Calculated properties

* ordered Ge$_{0.75}$Si$_{0.25}$O$_2$ in P2, no. 3, ε$_{biax}$ = -0.5% in the (001) plane: DFT (PBE) volume 9.1 Å³ per atom
* TlAgSe in P4/mmm, no. 123, at p = 15 GPa: DFT (PBEsol) density of states within about 0.2 eV of the Fermi level 0.388 states/eV per atom
* In4GaPAs4 in I-4m2: TPSS (remark: doubtful: the gap is so narrow that the bands may be crossed or inverted) calculated smallest direct gap 0.054 eV
* PbSrTi$_2$O$_6$ in P4mm, no. 99, cell parameters taken from BaSrTi$_2$O$_6$: DFT (PBE) calculated band gap 1.77 eV; vs measured: Pb0.5Sr0.5TiO3 (alloy): optical gap 3.55 eV (film)
* AlB$_2$ in P6/mmm, no. 191, ε$_{biax}$ = -3% in the (0001) plane: DFT (PBE) (remark: without LO-TO splitting) highest zone-center phonon 1097 cm⁻¹; vs measured: unstrained AlB2 (hexagonal AlB2-type, P6/mmm): highest zone-centre phonon 980 cm⁻¹ (Raman scattering)
* K$_3$LiCr$_2$O$_8$ in P$\bar{3}$m1, no. 164: DFT (r2SCAN) (remark: doubtful) hole mass (harmonic mean over directions) 2.712 m_e
* Cs$_2$CdPbBr$_6$ in P4/mmm, no. 123: DFT (r2SCAN) lattice constant a 5.800 Å, lattice constant c 11.34 Å, density 4.635 g/cm³, mean distance to the nearest neighbour 3.039 Å, shortest distance from Cd to its first shell of neighbours 2.674 Å, longest distance from Cd to its first shell of neighbours 2.900 Å
* Be$_{12}$Ta in I4/mmm, no. 139, ε$_{biax}$ = +3% in the (100) plane: DFT (PBEsol) lattice constant c 4.325 Å, density 4.056 g/cm³, mean distance to the nearest neighbour 2.195 Å, shortest distance from Ta to its first shell of neighbours 2.549 Å, longest distance from Ta to its first shell of neighbours 2.831 Å, strain normal to the (100) plane -0.497 %; vs measured: unstrained Be12Ta (I4/mmm): density 4.18 g/cm³ (given as specific gravity); unstrained Be12Ta (ThMn12 type, I4/mmm): a = 7.322, c = 4.247 Å (X-ray diffraction)